DFT results

1. BP in Fmm2, no. 42: rev-vdW-DF2 cell length a 3.214 Å, lattice constant b 7.346 Å, c-axis length 5.552 Å, density 2.118 g/cm³, average nearest-neighbor distance ⟨dNN⟩ 1.852 Å [expt.: BP (F-43m): density 2.9 g/cm³]
2. SnSi5Ge6 in P-4m2, no. 115: HSEsol calculated Eg 0.79 eV
3. MnVC2 (manganese vanadium carbide) in P-6m2, no. 187: DFT (PBE) (remark: doubtful: it includes the strain energy of another functional's geometry) formation enthalpy -0.08 eV atom⁻¹
4. Ba2BiTaO6 (barium bismuth tantalum oxide) in Amm2, no. 38, initial symmetry: Cm (No. 8): HSE06@PBE calculated minimum vertical band gap 1.416 eV [expt.: Ba2BiTaO6 (R-3): band gap 3.2 eV (film, 40 nm, optical absorption)]
5. Fe3Co2Mn intermetallic in P-3m1, no. 164, biaxially strained by -1% in the (10-10) plane: AM05 near-Fermi-level density of states (DOS, window half-width ≈ 0.2 eV) 1.040 states/eV per atom, electron spin polarization in an energy window around EF 28.02 %, maximum local spin moment 2.522 μ_B
6. cubic spinel NiCo2O4: r2SCAN meta-GGA density 6.198 g/cm³, average nearest-neighbor distance ⟨dNN⟩ 1.909 Å, cell length a 8.019 Å, avg. NN distance at the O site (4 neighbors) 1.910 Å [expt.: density 5.99 g/cm³ (spinel, powder, theoretical (X-ray) density), a = 8.098 Å (spinel)]
7. Cu2SiO4 in I41/amd, +1.5% uniaxial strain along [001]: DFT (PBEsol) volume 10.7 Å^3/atom
8. PtMoSe3Te in P3m1, no. 156: MACE-MPA-0 (machine-learned potential) (remark: doubtful: it includes the strain energy of another functional's geometry) formation enthalpy -0.23 eV atom⁻¹
9. BaCaTi2O6 (barium calcium titanium oxide) in Fm-3m, no. 225, same cell size and shape as BaSrTi2O6: DFT (PBEsol) calculated minimum vertical band gap 1.690 eV
10. LuIn3 intermetallic in Pm-3m, no. 221: CHGNet 0.3.0 (machine-learned potential) longitudinal sound speed in the polycrystalline material 2.715 km s⁻¹, polycrystalline transverse sound velocity 0.791 km s⁻¹, Debye temperature from elastic wave velocities 92.45 K [expt.: Debye temperature 151 K (AuCu3 type, single crystal, Bloch-Grüneisen fit to resistivity)]
11. AgCuAl2 in P2/m, +2.4% biaxial strain in the (001) plane: r2SCAN meta-GGA (remark: doubtful) density of states at the Fermi level 0.273 states/eV per atom
12. WZ AlAs: GW (G0W0@LDA) calculated Eg 2.16 eV [expt.: AlAs (cubic, F-43m): band gap 2.16 eV (indirect)]
13. Ga in Cmce: DFT (PBEsol) (remark: doubtful) lattice constant b 7.645 Å [expt.: a = 4.523, b = 7.661, c = 4.524 Å (diffraction, on the paper's own axes)]
14. NiO2 (nickel oxide) in Fd-3m, no. 227: DFT (PBE) cell length a 7.984 Å, density 4.735 g/cm³, average nearest-neighbor distance ⟨dNN⟩ 1.887 Å, minimum distance from O to its nearest neighbors 1.887 Å, longest O–neighbour distance in the first coordination sphere 1.887 Å
15. stannite Cu2ZnSnS4, +1% [001] uniaxial strain: MACE-MPA-0 (machine-learned potential) energy relative to the unstrained structure 0.247 meV atom⁻¹, uniaxial tensile stress (negative in compression) 0.396 GPa
16. Mg2CdZnTe4 in P3m1, P3m1 order with 30% unlike pairs: SevenNet-0 (machine-learned potential) formation enthalpy -0.69 eV atom⁻¹